First-principles data

| formula | symmetry | system | theory | result | measured |
|---|---|---|---|---|---|
| Ti2Nb4C3 | P-3m1, trigonal | - | LDA (VWN) | density of states within about 0.2 eV of the Fermi level 0.892 states/eV per atom | - |
| Zr2TiC3 | I4/mmm, tetragonal | - | WC | density of states within about 0.2 eV of the Fermi level 0.138 states/eV per atom | - |
| ordered ScSi0.5Ge0.5 | Amm2, orthorhombic | sheared by +2.25% between the [010] and [001] axes | DFT-PBEsol | density of states within about 0.2 eV of the Fermi level 0.508 states/eV per atom; mean Fermi velocity 4.385 10⁵ m/s; energy relative to the unstrained cell 1.745 meV/atom; shear stress 1.368 GPa | - |
| TiIrGe | P-6m2, hexagonal | -1.5% [0001] uniaxial strain | DFT-PBEsol | density of states within about 0.2 eV of the Fermi level 0.612 states/eV per atom; mean Fermi velocity 4.597 10⁵ m/s; energy relative to the unstrained cell 3.626 meV/atom; uniaxial stress, positive in tension -5.637 GPa | - |
| Ti3O | Cmmm, orthorhombic | - | optPBE-vdW | density of states within about 0.2 eV of the Fermi level 0.543 states/eV per atom; mean Fermi velocity 3.079 10⁵ m/s | - |
| In4GeS3 | I4/mmm, tetragonal | +2% [100] uniaxial strain | DFT-PBEsol | density of states within about 0.2 eV of the Fermi level 0.253 states/eV per atom; energy relative to the unstrained cell 2.184 meV/atom; uniaxial stress, positive in tension 1.698 GPa | - |
| C54-TiSi2 | - | - | DFT-PBEsol | density of states within about 0.2 eV of the Fermi level 0.366 states/eV per atom; Drude plasma energy (mean over directions) 5.127 eV; resistivity times mean free path, ρλ (mean over directions) 12.21 10⁻¹⁶ Ω m² | plasma energy = 4.2 eV (Drude fit to optical constants) |
| ScRhCuSi | F-43m, cubic | with the lattice vectors of ScRhCuAl | DFT (LDA) | density of states within about 0.2 eV of the Fermi level 0.535 states/eV per atom; mean Fermi velocity 4.310 10⁵ m/s | - |
| Mn2C | I4/mcm | on the lattice of Mn2B | DFT (r2SCAN) | density of states within about 0.2 eV of the Fermi level 0.803 states/eV per atom; spin polarisation near the Fermi level 43.75 %; largest spin moment on one atom 2.034 μB | - |
| YPt2Zn3 | Imm2, orthorhombic | with the lattice vectors of YPt2Au3 | DFT (LDA) | density of states within about 0.2 eV of the Fermi level 0.402 states/eV per atom | - |
| Cu3Sn | P6_3/mmc, hexagonal | under biaxial strain of -1.5% in the (11-20) plane | DFT (LDA) | density of states within about 0.2 eV of the Fermi level 0.272 states/eV per atom; mean in-plane stress, positive in tension -2.560 GPa | - |
| HfPtZn2 | Fm-3m | - | DFT (LDA) | density of states within about 0.2 eV of the Fermi level 0.384 states/eV per atom; mean Fermi velocity 4.215 10⁵ m/s | - |
| ordered Hf0.5Ti0.5C | Pmmn, orthorhombic | - | r2SCAN+SOC | density of states within about 0.2 eV of the Fermi level 0.129 states/eV per atom | - |
| AgHg2GaO4 | I-42m, tetragonal | - | DFT-PBEsol | density of states within about 0.2 eV of the Fermi level 0.313 states/eV per atom | - |
| Y2PdCuAl4 | Amm2, orthorhombic | - | r2SCAN+SOC | density of states within about 0.2 eV of the Fermi level 0.265 states/eV per atom | - |
| ordered Ta0.5Nb1.5Au | Amm2, orthorhombic | - | hybrid DFT (HSE06) | density of states within about 0.2 eV of the Fermi level 0.478 states/eV per atom | - |
| RuCo5 | Cmmm, orthorhombic | - | OFR2 | density of states within about 0.2 eV of the Fermi level 1.158 states/eV per atom; spin polarisation near the Fermi level -37.97 %; largest spin moment on one atom 1.774 μB | - |
| L12 TaRh3 | - | +1.2% [001] uniaxial strain | HISS+SOC | density of states within about 0.2 eV of the Fermi level 0.294 states/eV per atom; mean Fermi velocity 7.398 10⁵ m/s; energy relative to the unstrained cell 2.097 meV/atom; uniaxial stress, positive in tension 4.147 GPa | - |
| CrB-type YGe | - | sheared by +1.2% between the [010] and [100] axes | hybrid DFT (HSE06) | density of states within about 0.2 eV of the Fermi level 0.393 states/eV per atom; mean Fermi velocity 5.738 10⁵ m/s; energy relative to the unstrained cell 0.526 meV/atom; shear stress 0.624 GPa | - |
| PtZnAg2 | P4mm, tetragonal | - | hybrid DFT (HSE06) | density of states within about 0.2 eV of the Fermi level 0.221 states/eV per atom; mean Fermi velocity 11.90 10⁵ m/s | - |
| Mo2RhCu | Pmmm, orthorhombic | - | DFT (LDA) | density of states within about 0.2 eV of the Fermi level 0.676 states/eV per atom; mean Fermi velocity 4.478 10⁵ m/s | - |
| CaLaIrCu | P3m1, trigonal | - | DFT (r2SCAN) | density of states within about 0.2 eV of the Fermi level 0.535 states/eV per atom; mean Fermi velocity 4.533 10⁵ m/s; Drude plasma energy (mean over directions) 3.896 eV; Drude plasma energy (in the basal plane) 2.534 eV; Drude plasma energy (along c) 5.718 eV; resistivity times mean free path, ρλ (mean over directions) 18.50 10⁻¹⁶ Ω m² | - |
| Zr6WPt | I4/mmm, tetragonal | under 3 GPa | DFT (LDA) | density of states within about 0.2 eV of the Fermi level 1.115 states/eV per atom | - |
| ScRh2Si2 | I4/mmm, tetragonal | with the lattice vectors of ScCu2Si2 | DFT (r2SCAN) | density of states within about 0.2 eV of the Fermi level 0.371 states/eV per atom; Drude plasma energy (mean over directions) 4.847 eV; Drude plasma energy (in the basal plane) 4.072 eV; Drude plasma energy (along c) 6.108 eV; resistivity times mean free path, ρλ (mean over directions) 13.80 10⁻¹⁶ Ω m²; resistivity times mean free path, ρλ (in the basal plane) 18.29 10⁻¹⁶ Ω m² | - |